{"compound": "BaNi2Al", "space_group": "Cmme", "system": "no spin", "method": "r2SCAN", "volume [Å³ per atom]": 25.0}
{"compound": "AgNiFeSnO5", "space_group": "Cmc21", "method": "r2SCAN+U", "volume [Å³ per atom]": 11.3}
{"compound": "Al2Si", "space_group": "P21/m", "method": "r2SCAN", "volume [Å³ per atom]": 17.6}
{"compound": "Zn2O", "space_group": "P21", "method": "r2SCAN", "volume [Å³ per atom]": 13.0}
{"compound": "Cr5Si3", "space_group": "I4/mcm", "expt.": "volume = 12.18 Å³/atom (diffraction)", "method": "r2SCAN", "volume [Å³ per atom]": 12.2}
{"compound": "PbBeF6", "space_group": "P-1", "method": "r2SCAN", "volume [Å³ per atom]": 13.1}
{"compound": "Be3In2O4", "space_group": "I-4m2", "method": "r2SCAN", "volume [Å³ per atom]": 11.2}
{"compound": "Magnéli phase tetravanadium heptoxide", "expt.": "volume = 9.82 Å³/atom (diffraction)", "method": "r2SCAN+U", "volume [Å³ per atom]": 10.2}
{"compound": "Bi2PdHfO6", "space_group": "R-3m", "method": "r2SCAN+rVV10", "volume [Å³ per atom]": 14.5}
{"compound": "Nb4Cr3Cu3", "space_group": "Cm", "method": "r2SCAN", "volume [Å³ per atom]": 14.6}
{"compound": "tin ditelluride", "space_group": "P-3m1", "method": "r2SCAN+rVV10", "volume [Å³ per atom]": 32.3}
{"compound": "Nb3C", "space_group": "P6322", "method": "r2SCAN", "volume [Å³ per atom]": 15.4}
{"compound": "Ba2MoO4", "space_group": "Immm", "method": "r2SCAN+U", "volume [Å³ per atom]": 15.8}
{"compound": "FeMoO3", "space_group": "P-1", "method": "r2SCAN+U", "volume [Å³ per atom]": 11.3}
{"compound": "barium iodate", "space_group": "P-3", "method": "r2SCAN", "volume [Å³ per atom]": 18.9}
{"compound": "Mn4Ni2Pt2B", "space_group": "P4/mmm", "method": "r2SCAN", "volume [Å³ per atom]": 12.9}